Computed values

At the DFT (PBEsol) level, hcp cobalt metal (remark: doubtful) shows an electronic DOS in a window of about ±0.2 eV centered on the Fermi energy of 0.847 states/eV per atom. According to DFT (r2SCAN), a freestanding sheet of ordered NbS1.5Se0.5 has an average distance from each atom to its closest neighbor of 2.480 Å, a vertical distance between the top and bottom atoms of 3.467 Å, an a-axis lattice constant of 3.383 Å, a lattice parameter b of 11.70 Å and a mean bond length between the Nb site and its 6 nearest neighbours of 2.511 Å. According to vdW-DF2, Mg4Zn3O7 (No. 166) (ordering with R-3m symmetry, 29% of pairs unlike) (remark: doubtful: it includes the strain energy of another functional's geometry) has a total-energy difference E − E(ordered R3m) of -0.072 meV per atom. At the DFT (r2SCAN) level, TiNbCo6 (No. 123) shows an a-axis lattice constant of 3.574 Å, a c lattice constant of 7.131 Å, a volumetric mass density of 9.011 g/cm3, an average distance from each atom to its closest neighbor of 2.512 Å, a shortest bond length from Nb to its first coordination sphere of 2.527 Å and a distance from niobium to the furthest atom in its first coordination sphere of 2.542 Å. At the DFT (PBEsol) level, Li2InSb (No. 123) ((001)-plane biaxial strain: +2.4%, cell clamped out of plane) (remark: doubtful) shows an electronic DOS in a window of about ±0.2 eV centered on the Fermi energy of 0.304 states/eV per atom and a mean Fermi speed of 9.524 10⁵ m/s. At the DFT (PBEsol) level, mercuric selenide (No. 154) shows a calculated lowest direct bandgap of 1.088 eV. In experiments on HgSe (F-43m), the band gap is 0.0 eV (zero-gap material). According to DFT (PBEsol), TiS2 (I-42d) (at 1 GPa) has a volume strain ε_V of -5.705 %. At the MACE-MPA-0 (machine-learned potential) level, CrAl2B6 (No. 166) shows a C44 of 66.46 GPa, a Poisson's ratio (Voigt–Reuss–Hill average) of 0.325, a polycrystalline longitudinal elastic wave velocity v_l of 10.44 km/s, a transverse elastic wave velocity in the polycrystal of 5.309 km/s and a Debye temperature from elastic wave velocities of 882.4 K. At the PET-OMat-S (machine-learned potential) level, PtPdNiSi6 (No. 44) (remark: without LO-TO splitting) shows a maximum zone-center phonon frequency (no LO-TO splitting) of 371 cm^-1. According to DFT (PBE), hexagonal tungsten monocarbide (No. 187) (at a pressure of 4 GPa) has a volume strain ε_V of -1.010 %. According to DFT (PBEsol), PtCo11 (No. 25) (at a pressure of 10 GPa) has an electronic DOS in a window of about ±0.4 eV centered on the Fermi energy of 0.986 states/eV per atom, a degree of spin polarisation around E_F of -38.44 % and a largest local magnetic moment (spin contribution) of 1.640 μ_B. According to HSE06@PBE, ordered AlSe0.5S0.5 (No. 156) has a calculated band-gap energy of 2.0 eV. According to MACE-MPA-0 (machine-learned potential), TiMoAl6 (No. 123) (+2% uniaxial deformation along [001]) has a volume of 15 Å³ per atom. At the DFT (PBE) level, Ti2NiCu (P21/m) shows an electronic DOS in a window of about ±0.2 eV centered on the Fermi energy of 0.668 states/eV per atom. At the DFT (PBEsol) level, Cr3GaN (Pm-3m) (on the lattice of Co3GaN) (remark: without LO-TO splitting) shows a maximum zone-center phonon frequency (no LO-TO splitting) of 777 cm^-1. At the DFT (r2SCAN) level, A15 Mo3Os (No. 223) (biaxial ε_∥ = +2.4%, (001) plane) shows a volume of 16 Å³ per atom. Experiment gives unstrained Mo3Os (Pm-3n) a volume of 15.33 Å³/atom (diffraction).